Calculated properties

In the lab, BeO (P63mc) shows a volume of 6.90 Å³/atom (diffraction). At the HSE06 level, wurtzite BeO (P6_3mc) shows a volume per atom of 7 Å^3/atom. At the HSE06 level, Zr4SnC2Sb (P-6m2) (external pressure of 6 GPa) shows a calculated E_gap of 0.0 eV. At the MACE-MPA-0 (machine-learned potential) level, Cd5ZnS3Se3 (P3m1) (-2.25% biaxial strain in the (10-10) plane) shows a volume per atom of 27 Å^3/atom. At the mBEEF level, Sc4CGa2 (I4/mmm) shows a volume per atom of 20 Å^3/atom. At the rVV10 level, In2Al5GaTe4S4 (Cm) (biaxial ε_∥ = +1.2%, (100) plane) shows an energy relative to the unstrained structure of 1.933 meV per atom and an average in-plane normal stress (+ tensile, − compressive) of 0.911 GPa. At the r2SCAN level, NaSbV4O12 (P-1) (biaxial ε_∥ = +1%, (001) plane) shows an effective mass of electrons of 3.30 m_0. At the r2SCAN level, ScMn2Ga5 (I4/mmm) (ferromagnetic (101) sheets with alternating magnetization) shows a net magnetic moment μ of 0.0 μ_B/atom. In experiments on unstrained HfO2 (monoclinic, P21/c), the band gap is 6.0 eV (approximate). According to PBEsol, monoclinic HfO2 (P2_1/c) (under +3% shear between [010] and [001]) has a calculated E_gap of 4.0 eV. At the PBEsol level, Hf2Co6C (Fm-3m) (remark: doubtful) shows an elastic constant C11 of 354.5 GPa, a polycrystalline Poisson's ratio ν (Hill average) of 0.295 and an aggregate compressional wave velocity V_P of 5.713 km/s. According to r2SCAN, K2Li4SbAs (Pmm2) has a volume per atom of 25 Å^3/atom. According to vdW-DF2, VPtTe4 (P2/m) has a calculated E_gap of 0.0 eV. Experimentally, C17H22O5S (P1) has a = 7.61, b = 8.278, c = 8.347 Å (single crystal, 100 K, single-crystal X-ray diffraction, on the paper's own axes). At the rVV10 level, C17H22O5S (P1) (external pressure of 6 GPa) shows a lattice constant a of 6.804 Å, a cell parameter along the b axis of 7.488 Å, a cell length c of 8.043 Å, a mass density of 1.728 g/cm³, a mean nearest-neighbour distance of 1.156 Å and a min. S–1NN distance of 1.824 Å. At the PBEsol level, Cd4PbS3Te2 (Cm) (lattice parameters set to Cd4HgS3Te2 values) (remark: doubtful) shows a direction-averaged hole mass m_h (harmonic mean) of 1.044 m_0. At the SG4 level, TiV2Cr (Immm) shows a D(E) averaged from about 0.2 eV below to about 0.2 eV above E_F of 1.315 states/eV per atom and a Fermi velocity averaged over the Fermi surface of 2.986 10⁵ m/s. According to MS2, Hf2ZrGeO8 (C2/m) has an effective mass of electrons of 0.62 m_0. According to PBEsol, CoCu3Al6 (P3m1) has a volume per atom of 14 Å^3/atom.